Formula, Symmetry, System, Method, Remark, Result, observed
tetragonal TaTiW₂Mo₂, No. 139, -, DFT (LDA), doubtful: it includes the strain energy of another functional's geometry, heat of formation -0.13 eV atom⁻¹, -
tolovkite (IrSbS), -, "(001) face, 15.1 Å film", hybrid DFT (HSE06), -, theoretical lowest direct bandgap 1.156 eV, -
trigonal Hf₃Zr₃ZnBi₂, No. 157, "point defect Hf_Bi⁰, 27-atom cell", DFT (r2SCAN), -, DOS near EF (about ±0.4 eV) 0.669 states/eV per atom, -
triclinic Ag₂CdZn₃Ga₂S₈, No. 1, "point defect Ti_Ga (site 2 of 2), 1 in 4", DFT (r2SCAN), -, substitutional energy -0.95 eV, -
orthorhombic Pd₁₀CdGaAs₂, No. 47, -, LAK, "doubtful: the average over energy may be far from the value at the Fermi level itself, and can even change the other way", DOS near EF (about ±0.4 eV) 0.272 states/eV per atom, -
Ti5NbCo6, C2/m, "Ir substituting for Co (next to 5 Co, 2 Nb and 6 Ti), 1 in 12", hybrid DFT (HSE06), doubtful: the cell isn't fully relaxed, DOS near EF (about ±0.4 eV) 0.458 states/eV per atom, -
monoclinic WOBr₂I₂, No. 12, "point defect S_Br, 16.7% S", r2SCAN+rVV10, -, DOS near EF (about ±0.4 eV) 0.411 states/eV per atom, -
tetragonal Sr₂Cu₂ZnO₂Se₂, No. 139, "(100) face, 4.0 Å film", DFT (r2SCAN), -, theoretical bandgap 0.35 eV, "bulk Sr2Cu2ZnO2Se2 (I4/mmm): band gap = 2.16 eV (powder, diffuse reflectance)"
Sc₄TiSb₅, -, "(001) thin film, about 14 Å thick ({100} on the underlying cubic axes), with Zr for the outermost Sc", DFT-PBEsol, -, mean nearest-neighbor separation 2.811 Å; thickness d from the bottommost to the topmost atom 11.97 Å; minimum distance d_min from a substitution site to any atom in the rest of the slab 2.763 Å, -
tetragonal HfZr₁₂Al₃, No. 123, -, WC, -, DOS near EF (about ±0.4 eV) 1.091 states/eV per atom, -
Heusler MnCu₂In, -, "(110) face, 8.6 Å film", r2SCAN+rVV10, -, surface energy γ 1.42 J/m2, -
tetragonal Ti₂Rh, No. 139, -, PET-OMat-S (machine-learned potential), -, cell volume per atom 15.4 A^3/atom, -
monoclinic TiAu₄, No. 12, "point defect Ru_Ti, 1 in 6", BEEF-vdW, -, DOS near EF (about ±0.4 eV) 0.731 states/eV per atom; net μ_spin per cell 0.001 μ_B; maximum local spin moment 0.001 μ_B, -
tetragonal BaAl₂Te₄, No. 125, "(100) face, 16.9 Å film", BEEF-vdW, -, valence band maximum below the vacuum level 5.74 eV, -
rhombohedral BaPt₃, No. 166, "(101̄0) face, 7.9 Å film", DFT (r2SCAN), doubtful, DOS near EF (about ±0.2 eV) 0.725 states/eV per atom, -
Ni5GeAs2, Immm, "(001) surface, 16.8 Å film", vdW-DF3-opt2, -, work function 5.11 eV, -